Calculated properties

YSc2Ga2N5 in Imm2, +0.8% uniaxial strain along [001] by DFT (r2SCAN) -> volume 11.5 Å³/atom
wurtzite magnesium telluride by DFT (LDA) -> volume 32.3 Å³/atom [experimental value: volume = 33.00 Å³/atom (diffraction)]
MgCdZnO3 in P21, -3% biaxial strain in the (001) plane by DFT (r2SCAN) -> energy relative to the unstrained cell 12.64 meV/atom, mean in-plane stress, positive in tension -5.206 GPa
MoWS2Se2 in P-6m2 by rev-vdW-DF2 -> calculated smallest direct gap 1.047 eV [experimental value: MoWS2Se2 (alloy, P63/mmc): optical gap = 1.74 eV (nanostructure, UV-Vis absorbance)]
GeSe, sheet by optB88-vdW (remark: without LO-TO splitting) -> highest zone-center phonon 269 cm-1
Ge3S2Se in P-3m1 by PET-OMAD-S (machine-learned potential) -> bulk modulus 69 GPa
ordered Mg0.5Zn0.5O in Cmmm, -1.6% biaxial strain in the (001) plane by DFT (PBE) (remark: without LO-TO splitting) -> highest zone-center phonon 582 cm-1
NbSnS2Se2 in P3m1, -1.6% biaxial strain in the (0001) plane by rev-vdW-DF2 -> strain normal to the (0001) plane 0.948 %
GeSi7 in Pm, +4.5% shear strain between [010] and [100] by Tersoff (force field) -> energy relative to the unstrained cell 5.988 meV/atom, shear stress 2.089 GPa
WN (tungsten mononitride) in P6_3/mmc by DFT (PBEsol) -> longitudinal speed of sound in a polycrystal 5.790 km/s, transverse speed of sound in a polycrystal 2.670 km/s, elastic Debye temperature 415.2 K
tetragonal BTO, +1.8% shear strain between [110] and [001] by PBE+SOC (remark: doubtful: the cells may differ in a second way, such as a distortion that only some of them made, so their differences needn't come from the stated change) -> calculated band gap 2.13 eV [experimental value: unstrained BaTiO3 (P4mm): band gap = 3.2 eV]
NiAl5 in C2/m, -4.5% uniaxial strain along [100] by DFT (PBE) -> volume 14.9 Å³/atom